Computed values

Task: estimate the PBE result for In2NAs (R3m, No. 160) (under biaxial strain of -2% in the (0001) plane) (remark: without LO-TO splitting).
Answer: top zone-centre optical mode 456 cm⁻¹

Q: What does HSEsol give for CaPbTi2O5S (Amm2, No. 38)?
A: The calculated Eg is 2.9 eV.

Q: What does optB88-vdW give for Co2GaAl (P4/mmm, No. 123) (under biaxial strain of +0.8% in the (100) plane)?
A: The volume is 12 Å^3/atom.

Q: What does rSCAN give for CTiO4 (I4_1/amd, No. 141)?
A: The calculated Eg is 2.4 eV.

Q: What does HSE03 give for gallium mononitride?
A: The calculated minimum direct band gap is 2.985 eV.
As measured, it has a band gap of 3.4 eV (wurtzite, optical).

Task: estimate the r2SCAN result for HfTiRuN3 (P3m1, No. 156).
Answer: calculated Eg 0.0 eV

Task: estimate the r2SCAN+rVV10 result for Mg3GaAlO6 (R3m, No. 160) (under uniaxial strain of +1.5% in the [0001] direction).
Answer: hole conductivity effective mass (directional harmonic mean) 2.793 mₑ, ΔE vs. the undeformed cell 1.705 meV/atom and uniaxial stress (+ tensile, − compressive) 3.403 GPa

Task: estimate the PBE0@PBE result for Mg3Zn5SSe7 (Pm) (-3% biaxial strain in the (010) plane).
Answer: calculated Eg 3.3 eV